How well do first-principles methods describe C5H13O3P (P21/c)?

### Volume
| source | value | notes |
|---|---|---|
| r²SCAN+D3(BJ) | 8.74 Å³/atom | calculated |
| rVV10 | 8.833 Å³/atom | calculated |
| SevenNet-0+D3(BJ) (machine-learned potential) | 9.04 Å³/atom | calculated |
| HSE06+D3 | 8.851 Å³/atom | calculated |
| expt. | 8.98 Å³/atom | 100 K, diffraction |